Calculated properties

GeSb2Se2Te2 in Cm by HSE06 (remark: doubtful: the gap is so narrow that the bands may be crossed or inverted) → calculated electronic band gap 0.14 eV
θ-Al2Cu(101), film thickness 5.6 Å by MACE-MPA-0 (machine-learned potential) → surface energy σ 1.03 J/m2
K3TeH in Pm-3m by PBEsol → cell volume per atom 29.5 Å³/atom
Ti3CN2 in P-3m1 by r²SCAN → density of states within about 0.2 eV of the Fermi energy 0.371 states/eV per atom
In5GaSe6, sheet by SCAN (remark: doubtful) → IP 6.14 eV
Bi4SeTe5 in Pm by PBE+D3(BJ) → mean interlayer spacing ⟨d⟩ 9.989 Å
CaSiTe3 in R3m, two-dimensional crystal, 1L by optB88-vdW (remark: doubtful) → vacuum work function 4.93 eV
CoNiCu(11-20) in P3m1, film thickness 3.7 Å by PBE → calculated electronic band gap 0.00 eV
platinum diarsenide (PtAs2) in P-3m1, (11-20) surface plane, film thickness 5.4 Å by PBE → density of states within about 0.2 eV of the Fermi energy 0.500 states/eV per atom
tungsten(IV) sulfide (WS2) in P63/mmc, two-dimensional crystal, 2-layer by MS2 → IP 5.42 eV [lab value: WS2 (R3m): ionisation energy 5.74 eV (film, 1 layer)]
AuIn2 in Fm-3m, Cd substituting for In, 1 in 16 by PET-MAD-S 1.6 (machine-learned potential) → substitution energy 0.09 eV
scheelite-type lead molybdenum oxide(001), film thickness 6.0 Å by PBEsol → conduction band minimum below the vacuum level 4.07 eV
Fe4Co(100) in C2/m, film thickness 10.4 Å by PBEsol (remark: doubtful) → vacuum work function 4.66 eV
Mo2S2SeTe, substitutional iron on the molybdenum site (Fe_Mo) (next to 3 S, 2 Se and 1 Te) in a sheet, Fe doping level: 25% by PBE (remark: doubtful) → vacuum work function 4.31 eV
In2SeS in Pmn21 by PET-MAD-S 1.6+D3(BJ) (machine-learned potential) → incompressibility 33 GPa
molybdenum monophosphide (MoP) in P-6m2 by PBE (remark: doubtful: it includes the strain energy of another functional's geometry) → formation enthalpy -0.66 eV per atom
caesium chloride (CsCl) in Pm-3m by LDA → a 3.975 Å, ρ_calc 4.451 g/cm^3, nearest-neighbor distance averaged over all atoms 3.443 Å, minimum distance between any two atoms 3.443 Å [lab value: a = 4.123 Å, density 3.99 g/cm³ (cubic)]
RhAuPb4(100) in I422, film thickness 10.7 Å by PBEsol (remark: doubtful: it includes the strain energy of another functional's geometry) → surface energy σ 0.54 J/m2
indium monoiodide (InI) in Cmcm, (010) surface plane, film thickness 12.4 Å by r²SCAN → nearest-neighbor distance averaged over all atoms 3.205 Å, distance between the top and bottom atomic planes of the slab 10.11 Å, minimum distance between any two atoms 3.189 Å
Pb4SnSe3Te2(11-20) in R3m, film thickness 8.9 Å by PBE → IP 4.70 eV
Li4GeSiS6(010) in Cm, film thickness 5.9 Å by PBE → surface energy σ 0.23 J/m2
PdNiAg2(110) in Pmmm, film thickness 9.1 Å by PBE → density of states within about 0.2 eV of the Fermi energy 1.002 states/eV per atom, spin polarisation of the electronic states near the Fermi level -65.84 %, maximum spin magnetic moment on a single atom 0.578 μ_B
In2GaAlS6 in R3 by PBEsol → a 6.305 Å, c-axis length 17.12 Å
Cs2SnBr3I3 in Fmm2, Te substituting for Br (site 2 of 2), 1 in 12 by PBE+D3(BJ) → total spin magnetic moment of the cell 1 μ_B, maximum spin magnetic moment on a single atom 0.678 μ_B
MgCoGeO4 in Imma, substitutional sodium on the magnesium site (Na_Mg), substitution level 1/4 by PBE → calculated energy separation between the highest filled and lowest empty states 0.000 eV
B2Te5(100) in I4/m, film thickness 12.0 Å by PBE+D3(BJ) (remark: doubtful: it includes the strain energy of another functional's geometry) → surface energy σ 0.41 J/m2
L10 MnGa in P4/mmm by PBE+rVV10L → calculated electronic band gap 0.00 eV
wurtzite magnesium telluride, neutral magnesium vacancy defect (Vac_Mg), supercell of 36 atoms by AM05 → total spin magnetic moment of the cell 2 μ_B, maximum spin magnetic moment on a single atom 0.363 μ_B
Cd2PCl(11-20) in P3m1, film thickness 4.3 Å by LDA (remark: doubtful: it includes the strain energy of another functional's geometry) → surface energy σ 0.24 J/m2
Cd2SeTe(11-20) in P3m1, film thickness 9.1 Å by HSE06@PBE → IP 6.06 eV
Sm-type metallic lithium(11-20), film thickness 6.1 Å by vdW-DF-cx → calculated electronic band gap 0.00 eV [lab value: bulk Li (R-3m): band gap 0 eV (a metal, no gap)]
Sr2HfSnO6(100) in I4/m, film thickness 5.8 Å by r²SCAN → surface energy σ 1.23 J/m2